With HSE06, we obtain for O16Pt3Zn10 in Pmmm an average volume per atom of 11 Å³ per atom.
Calculations on SeTeW in P31c with rev-vdW-DF2 yield an average volume per atom of 24 Å³ per atom.
With r2SCAN+rVV10, we obtain for GeI6Sn2 in Fdd2 an average volume per atom of 40 Å³ per atom.
Calculations on Bi9Ca4CdO30Sb in P312 with r2SCAN+rVV10 yield an average volume per atom of 14 Å³ per atom.
Calculations on NaLi3B4C4 in P-3m1 with HSE06+D3 yield an average volume per atom of 8 Å³ per atom.
With r2SCAN, we obtain for Ce3O in P4/nmm an average volume per atom of 22 Å³ per atom.
With r2SCAN+rVV10, we obtain for cubic pyrochlore calcium pyrotantalate an average volume per atom of 13 Å³ per atom. Experimentally, it has a volume of 12.67 Å³/atom (diffraction).
Calculations on Au2Al3Ge in R3m with r2SCAN yield an average volume per atom of 18 Å³ per atom.
Calculations on Ba2NdReO6 in C2/m with r2SCAN yield an average volume per atom of 16 Å³ per atom.
With r2SCAN, we obtain for BCa2GaO5 in Ima2 an average volume per atom of 11 Å³ per atom.
Calculations on MgO6Sc2Zr in Ibca with r2SCAN yield an average volume per atom of 12 Å³ per atom.
Calculations on ScNiAl in Cmcm with r2SCAN yield an average volume per atom of 15 Å³ per atom.
Calculations on Ge11HgO48Ti11W in Amm2 with r2SCAN yield an average volume per atom of 10 Å³ per atom.
With r2SCAN, we obtain for CGe3Sr2Th3 in P6_3/mcm an average volume per atom of 26 Å³ per atom.
With r2SCAN+rVV10, we obtain for Na3Nb2O4 in P-3m1 an average volume per atom of 12 Å³ per atom.
With r2SCAN+rVV10, we obtain for Pd3Pb3Bi4 in Fmmm an average volume per atom of 26 Å³ per atom.
With r2SCAN+rVV10, we obtain for TiBrCl in R3m an average volume per atom of 24 Å³ per atom.
With r2SCAN, we obtain for beta-sulfuric anhydride an average volume per atom of 14 Å³ per atom. Experiment gives it a volume of 13.78 Å³/atom (diffraction).
Calculations on O11Pb3Sb3 in Pn-3 with r2SCAN yield an average volume per atom of 13 Å³ per atom.
With r2SCAN, we obtain for YB3O6 in Pbcn an average volume per atom of 10 Å³ per atom.
With r2SCAN, we obtain for Ba3NaNbO6 in R-3c an average volume per atom of 17 Å³ per atom.
Calculations on LiCoV4O8 in Imm2 with r2SCAN+U yield an average volume per atom of 10 Å³ per atom.
With r2SCAN+rVV10, we obtain for BiLiNaSbSe4 in P2/m an average volume per atom of 25 Å³ per atom.
Calculations on antiferrodistortive europium titanium oxide with r2SCAN yield an average volume per atom of 12 Å³ per atom. Measurements on EuTiO3 (Pm-3m) find a volume of 11.91 Å³/atom (diffraction).
With r2SCAN+rVV10, we obtain for Th2HgTe in I4/mmm an average volume per atom of 28 Å³ per atom.
With r2SCAN, we obtain for Se3O4 in P3121 an average volume per atom of 20 Å³ per atom.
Calculations on TiRu2Ga2 in I4/mmm with r2SCAN yield an average volume per atom of 14 Å³ per atom.
Calculations on sodalite-type BGa3Ge3H4Na4O12 with r2SCAN yield an average volume per atom of 14 Å³ per atom.
Calculations on BaCu4Na2O8 in Immm with r2SCAN yield an average volume per atom of 15 Å³ per atom.
Calculations on CLaN2O2Y in P2_1/m with r2SCAN+rVV10 yield an average volume per atom of 15 Å³ per atom.
Calculations on C4FeSc3 in Immm with r2SCAN yield an average volume per atom of 11 Å³ per atom. As measured, it has a volume of 11.16 Å³/atom (293 K, diffraction).
With r2SCAN+rVV10, we obtain for AsCd8Hg3MoSe3Te8 in P1 an average volume per atom of 32 Å³ per atom.